Simulation summary

MACE-MPA-0 (machine-learned potential) gives Mg2LiAlSe4 (Cm) an average volume per atom of 25.5 Å3/atom.

PET-MAD-S 1.6 (machine-learned potential) predicts that Ag2PbZrS2Se2 (C2) has a ΔEf of -0.75 eV per atom.

r²SCAN predicts that TiAgB (Cmcm) (+1.2% biaxial strain in the (100) plane) has an average DOS within approximately ±0.2 eV of the Fermi level of 0.421 states/eV per atom, a strain energy per atom of 2.870 meV atom⁻¹ and a direction-averaged in-plane stress σip (positive for tension) of 2.777 GPa.

SevenNet-l3i5 (machine-learned potential) predicts that Al2In2AsBi3 (Pmm2) has a bulk modulus K of 38 GPa.

r²SCAN predicts that indium(III) oxide (In2O3) (P63/mmc) (remark: without LO-TO splitting) has a top zone-centre optical mode of 615 cm⁻¹. As measured, In2O3 (Ia-3) has a highest zone-centre phonon of 636 cm⁻¹ (at 10 K, by Raman spectroscopy, on a single crystal).

GGA-PBEsol gives RbCu3SSe (P3m1) (on the lattice of CsCu3SSe) a lowest zone-center optical phonon frequency (negative if imaginary) of 52.61 cm⁻¹, an average electronic part of the relative permittivity of 5.387 and a polarization-averaged long-wavelength refractive index of 2.321.

MS-B86bl gives A15 Ti3Pt (-2% biaxial strain in the (111) plane) an average volume per atom of 15.6 Å3/atom. When unstrained Ti3Pt (Pm-3n) is measured, the volume is 15.91 Å³/atom (diffraction).

GGA-PBEsol predicts that Sn2OFI (Cmme) has an average volume per atom of 21.4 Å3/atom.

evGW@r2SCAN gives wurtzite cadmium selenide (P63mc) (-1% uniaxial strain along [1-100]) a computed Eg^dir of 1.625 eV. As measured, unstrained CdSe (P63mc) has a band gap of 1.7 eV (300 K).

DFT-LDA predicts that ordered Ba0.5Ca0.5Te (R3m) has an average volume per atom of 35.1 Å3/atom.

r²SCAN gives BaSr2CaTe4 (P2/m) (remark: without LO-TO splitting) a top zone-centre optical mode of 166 cm⁻¹.

MGGAC gives Mg3HgTe4 (P-43m) (+3% uniaxial strain along [001], other dimensions held) a computed VBM–CBM gap of 2.22 eV.

PET-MAD-S 1.6+D3(BJ) (machine-learned potential) predicts that Cs2SrCaCl6 (Fm-3m) has a lowest zone-center optical phonon frequency (negative if imaginary) of -62.96 cm⁻¹.

HSEsol gives CaCdO2 (R-3m) a computed Eg^dir of 3.796 eV. When Cd0.5Ca0.5O (alloy, Fm-3m) is measured, the optical gap is 2.83 eV.

PET-MAD-S 1.6 (machine-learned potential) predicts that corundum-type indium(III) sulfide (at 4 GPa) has an average volume per atom of 21.3 Å3/atom. Experimentally, In2S3 (R-3c) at ambient pressure has a volume of 21.83 Å³/atom (diffraction).

GGA-PBEsol gives Pb2MgSnSe4 (P2/m) (+0.75% uniaxial strain along [010]) a strain energy per atom of 0.273 meV atom⁻¹ and a tension-positive uniaxial stress of 0.451 GPa.